Simulation summary

formula	space group	system	method	remark	result	experiment
hexagonal W3MoTe8	P-6m2	-	rev-vdW-DF2	-	calculated density 9.076 g cm⁻³; average distance from each atom to its closest neighbor 2.735 angstrom; unit-cell parameter a 3.535 angstrom; c lattice constant 28.20 angstrom; Te-site bond length averaged over the 3 nearest neighbours 2.735 angstrom	-
trigonal GaAl2PAs2	P3m1	(0001) biaxial strain, ε = +0.75%	DFT-PBE	-	unit-cell parameter a 4.033 angstrom; c lattice constant 9.767 angstrom; calculated density 3.676 g cm⁻³; average distance from each atom to its closest neighbor 2.438 angstrom; shortest As nearest-neighbour distance 2.471 angstrom; longest As bond length in the first coordination shell 2.489 angstrom	-
ZrTi5N4O6	Cm	+1% biaxial strain in the (001) plane	MACE-MPA-0+D3(BJ) (machine-learned potential)	-	strain energy per atom 2.464 meV/atom; ⟨σ_∥⟩ (tension positive) 3.237 GPa	-
monoclinic Co2Pt5NiSi8	Cm	[100] axis strained uniaxially by -1%	DFT-PBEsol	-	longest Ni bond length in the first coordination shell 2.791 angstrom; mean transverse strain ε_trans 0.324 %	-
cubic Co	Fm-3m	-	EAM (force field)	-	isotropic shear modulus μ (Hill approximation) 59.91 GPa; Hill Young's modulus E_H 161.4 GPa; elastic modulus C11 213.4 GPa; elastic modulus C12 157.4 GPa; elastic modulus C44 99.05 GPa; frequency of the highest optical mode at Γ in the computed cell 315.6 cm-1	Young's modulus = 199.7 GPa (β (fcc), 298 K), C11 = 225 GPa (298 K), C12 = 160 GPa (298 K), C44 = 92 GPa (298 K); Co (P63/mmc): shear modulus = 79 GPa
trigonal SrGaGeH	P3m1	-	DFT-PBE	-	wavenumber of the lowest-lying optical phonon at the Brillouin zone centre (negative if imaginary) 108.8 cm-1	-
pyrochlore Bi2Sn2O7	Fd-3m	+2% uniaxial strain along [001], other dimensions held	DFT-PBE	-	average distance from each atom to its closest neighbor 2.170 angstrom; shortest Bi nearest-neighbour distance 2.343 angstrom; longest Bi bond length in the first coordination shell 2.650 angstrom	-
CuAu-ordered Ga2AsP	P-4m2	+3% biaxial strain in the (001) plane	DFT-PBE	-	out-of-plane strain normal to (001) -2.554 %	-
monoclinic WMo3Se3Te5	Pm	ε_biax = +3% in the (001) plane, all other strains zero	DFT (LDA)	-	density of states within about 0.4 eV of the Fermi energy 0.367 states/eV per atom	-
Al2NP	P3m1	-	DFT (r2SCAN)	without LO-TO splitting	maximum zone-center phonon frequency (no LO-TO splitting) 661 cm-1	-
orthorhombic Ge2SSe	Pmn21	-	DFT (LDA)	-	CBM effective mass 0.18 mₑ	-
BaSrHf2O6	P4/mmm	-0.5% uniaxial strain along [001]	DFT (r2SCAN)	doubtful	hole effective mass m_h* harmonically averaged over directions 1.250 mₑ	-
CoNi2Si6	P-3m1	+1.5% biaxial strain in the (0001) plane, other dimensions held	DFT (LDA)	-	density of states within about 0.2 eV of the Fermi energy 0.214 states/eV per atom	-
tetragonal Zr2HfO6	I4/mmm	with the lattice vectors of Zr2TiO6	SCAN	-	calculated direct band gap 4.271 eV	-
Ag3Hg3Sn2	Pmm2	-	PET-OMAD-S (machine-learned potential)	-	wavenumber of the lowest-lying optical phonon at the Brillouin zone centre (negative if imaginary) 20.35 cm-1	-
MnBiSbTe4	-	two-dimensional (2D) nanosheet	PBE+U	-	maximum local spin moment 4.561 μB	-
Ba2ScSbS6	Fm-3m	-	DFT-PBEsol	-	density of states within about 0.2 eV of the Fermi energy 0.281 states/eV per atom	-
orthorhombic MoTeO6	Pmn21	(010) biaxial strain, ε = -1%	rev-vdW-DF2	-	strain energy per atom 2.009 meV/atom; ⟨σ_∥⟩ (tension positive) -2.542 GPa	-
demicheleite-(Cl) (BiSCl)	Pnma	-1% biaxial strain in the (001) plane	PBE+D3(BJ)	-	average volume per atom 25.2 Å^3/atom	unstrained BiSCl (Pnma): volume = 25.79 Å³/atom (diffraction)
ZnCdSe2	P3m1	+3.6% biaxial strain in the (0001) plane	LDA+U	-	CBM effective mass 0.08 mₑ	-
Co12Zn2Sb3P4	P-6	-	DFT-PBE	-	magnetic moment 0.07 μB per atom	-
tetragonal Fe4Pt	I4/mmm	-	EAM (force field)	-	average volume per atom 11.7 Å^3/atom	-
monoclinic CrRe7Ge14	Cm	-	DFT-PBE	-	maximum local spin moment 1.120 μB	-
cubic YSn3	-	[111] axis strained uniaxially by -3.6%	DFT-PBE	-	mean Fermi speed 6.744 10⁵ m/s; strain energy per atom 6.832 meV/atom; uniaxial stress (tension positive) -2.536 GPa	-
tetragonal Ru3Rh2Al5	P4/mmm	-	DFT-PBEsol	-	calculated band gap 0.00 eV	-
K3ErI6	Fm-3m	-	DFT-PBE	-	magnetic moment 0.30 μB per atom	-
orthorhombic In2GaB2Sb5	Imm2	-	MACE-MPA-0 (machine-learned potential)	-	isotropic shear modulus μ (Hill approximation) 20.12 GPa; Hill Young's modulus E_H 53.68 GPa; Poisson's ratio (Hill) 0.334; Vickers hardness H_V from an empirical formula 3.037 GPa; longitudinal wave velocity of the polycrystalline aggregate 3.752 km s⁻¹; polycrystalline shear wave velocity 1.872 km s⁻¹	-
tetragonal CuS	P42/mmc	-	PBEsol+D3	-	average volume per atom 17.0 Å^3/atom	CuS (P63/mmc): volume = 17.01 Å³/atom (diffraction)
orthorhombic Nb2O5	Cmmm	[100] axis strained uniaxially by +2.4%	DFT-PBE	-	average volume per atom 14.2 Å^3/atom	unstrained Nb2O5 (C2/c): volume = 11.91 Å³/atom (diffraction)
tetragonal Ti2NbN3	I4/mmm	(001) biaxial strain, ε = +2.25%	PET-OMat-S (machine-learned potential)	-	average volume per atom 10.5 Å^3/atom	-
tetragonal CO2	P42/mnm	-	HSE06@PBE	-	calculated band gap 2.10 eV	-
monoclinic TaNbSe5	Pm	-	SevenNet-0 (machine-learned potential)	-	E_f -0.47 eV/atom	-